DFT results

formula  symmetry  case  measured  theory  cell volume per atom [Å³/atom]
C₆H₄BrNO  P2₁, No. 4  at a pressure of 4 GPa  C6H4BrNO (P21) at ambient pressure: volume 11.84 Å³/atom (100 K, diffraction)  r²SCAN+D4  10